Calculated properties

CuPt-ordered InGaP2 was studied in the RPA on the rivals' mixture (on r2SCAN's orbitals), where its energy relative to the competing phase assemblage in the random-phase approximation equals 39 meV atom⁻¹.
Within HSE06 hybrid DFT, CsCuGeSe3 in P42_12 is found to have a theoretical band gap of 2.21 eV.
Within r2SCAN meta-GGA, the (10-12) surface plane of zirconium tantalum boride ZrTa2B6 in P6/mmm is found to have an E_surf of 2.50 J m⁻².
Within r2SCAN+rVV10, Mg4Te3S in Pmm2 is found to have a lattice thermal conductivity κ_a at 300 K from r2SCAN BTE calculations of 9.53 W/m·K, a κ_lat,b (300 K, BTE, r2SCAN) of 7.23 W/m·K, a lattice thermal conductivity κ_L in the c direction at 300 K from the phonon BTE with the r2SCAN functional of 6.97 W/m·K, a Λ at κ_cum/κ_L = 0.5 (r2SCAN phonon BTE, 300 K) of 91.9 nm, a Tr(κ_L)/3 of the isotopically pure material at 300 K (BTE, r2SCAN functional) of 8.26 W/m·K and a fractional four-phonon contribution to the inverse lifetime of heat-carrying phonons at 300 K from Boltzmann transport theory at the r2SCAN level of 13.8 %.
The (0001) surface plane of tungsten sulfide WS2 in P6_3/mmc was studied in r2SCAN+rVV10, where its ionisation energy equals 5.53 eV. Experimentally, WS2 (R3m) has an ionisation energy of 5.74 eV (film, 1 layer).
the nickel manganese oxide NiMn4O5 in R-3m (element: O) was studied in a learned potential, harmonic, on a structure that the potential relaxed and DFT didn't, where its lowest Γ-point optical phonon frequency from a machine-learned potential (negative if imaginary) equals 92 cm⁻¹, its ML-potential frequency of the top Gamma-point phonon excluding the LO shift equals 532 cm⁻¹, its lowest cell-doubling zone-boundary phonon frequency (MLIP, imaginary modes shown as negative) equals 47 cm⁻¹, its largest imaginary phonon frequency from a machine-learning potential (given as negative, 0 if none) equals 0 cm⁻¹, its highest phonon wavenumber calculated with a machine-learning force field equals 545 cm⁻¹ and its ⟨ω_ph⟩ (ML potential) equals 290 cm⁻¹.
mitrofanovite Pt3Te4 in R-3m was studied in the Boltzmann equation for a metal (on r2SCAN's electron-phonon coupling, with PBEsol's spin-orbit correction), where its conduction-electron mean free path at 300 K calculated with r2SCAN plus any correction for spin-orbit interaction equals 10.1 nm, its phonon-limited electrical resistivity at 300 K equals 23.34 μΩ·cm, its r2SCAN resistivity of a square wire of width 8 nm at 300 K, including any spin-orbit correction equals 35.6 μΩ·cm, its r2SCAN Drude scattering time τ of electrons at 300 K, including any SOC correction equals 14.8 fs, its maximum-to-minimum directional resistivity ratio from r2SCAN with any spin-orbit coupling correction equals 3.73 and its r2SCAN electron-phonon resistivity at 300 K in the lowest-resistivity direction, including any SOC correction equals 17.64 μΩ·cm. When it is measured, the resistivity is 26 μΩ cm (trigonal layered mitrofanovite, single crystal, in the basal plane, 295 K, four-point probe).
the lanthanum beryllium titanium oxide La2Be2TiO7 in P-42_1m (temperature: 300) was studied in Boltzmann equation in r2SCAN, where its Tr(κ_L)/3 at 300 K from DFT (r2SCAN) and the Boltzmann transport equation equals 4.93 W/m·K, its lowest directional κ_L at 300 K (r2SCAN) equals 4.90 W/m·K, its ratio of maximum to minimum directional lattice thermal conductivity at 300 K from the Boltzmann transport equation with the r2SCAN functional equals 1.01, its mean phonon Γ/ω at 300 K (r2SCAN BTE) equals 2.59 % and its off-diagonal share of the lattice thermal conductivity at 300 K from r2SCAN Boltzmann transport equals 10.25 %.
MnFe3Si4 in R3 (j: 1.0, double counting: fixed, bands: r2scan, kelvin: 600) was studied in r2SCAN+DMFT at 600 K with J = 1 eV and a fixed double counting, where its sensitivity of the electrical resistivity to a factor-of-ten decrease in the assumed scattering rate equals 25 % and its κ_e(600 K) from paramagnetic DMFT equals 5.2 W/m·K.
Within r2SCAN+rVV10, Tl2SeO3 in P-3m1 (remark: with spin-orbit coupling) is found to have an energy relative to the most stable decomposition products of 51 meV atom⁻¹.
Within r2SCAN meta-GGA, Pt2HgSb in Pbcm is found to have a theoretical band gap of 0.00 eV.
The (131) surface plane of yttrium aluminum oxide YAl3O6 in C2/m was studied in r2SCAN meta-GGA, where its ionisation energy equals 6.17 eV.
RbCuTeS3 in Pbca was studied in r2SCAN+rVV10, where its theoretical E_g^dir equals 1.17 eV. Experiment gives RbCuTeS3 (P21/c) a band gap of 1.95 eV.
Within r2SCAN+rVV10, IrPS in P2_13 is found to have a formation energy per atom of -0.89 eV per atom.
Within derived from AMSET without the carriers' screening of phonons (r2SCAN's bands fitted to HSE06's, with spin-orbit coupling), and from the phonons' Boltzmann equation (r2SCAN), antiperovskite Li3HTe (temperature: 900, bands: hse06, carriers: holes, doping: 19) is found to have a ZT_max (p-type, T = 900 K, κ_ph scaled from 300 K) of 0.93.
Within DD-RSH-CAM with spin-orbit coupling, calcium-ferrite-type CaGa2O4 is found to have an offset of the lowest direct gap above the band gap calculated with DD-RSH-CAM of 0.08 eV.
Mo2O5F2 in Fmm2 was studied in r2SCAN meta-GGA, where its calculated density equals 4.17 g/cm3, its energy relative to the most stable decomposition products equals 7 meV atom⁻¹ and its atomization energy per atom equals 5.28 eV per atom.
the silver chloride AgCl in P4/nmm was studied in r2SCAN+rVV10, averaged at 300 K, where its average hole effective mass equals 1.73 m₀.
Within r2SCAN meta-GGA, sinoite (Si2ON2) is found to have a formation energy per atom of -1.83 eV per atom. In experiments on it, the formation enthalpy is -887.5 kJ/mol (sinoite, 298.15 K).
Within r2SCAN meta-GGA, the (110) surface plane of cesium tantalum tungsten nitride CsTaW2N6 in I4_1/amd is found to have an ionisation energy of 4.58 eV.
Within HSE06 hybrid DFT, CoSc(BO3)2 in R-3 (temperature: 300) is found to have a κ_L along c at 300 K (HSE06, phonon BTE) of 20.91 W/m·K.
CaMnSiS4 in Cmcm was studied in r2SCAN meta-GGA, where its shear modulus of elasticity equals 19 GPa and its elastic modulus (E) equals 50 GPa.
the calcium titanium tin oxide CaTi2SnO6 in Cmc2_1 was studied in r2SCAN meta-GGA, where its calculated density equals 4.74 g/cm3 and its atomization energy per atom equals 6.10 eV per atom.
Mg8CuAg2In3 in P4/mmm was studied in r2SCAN meta-GGA, where its magnetic moment equals 0.00 μB/atom.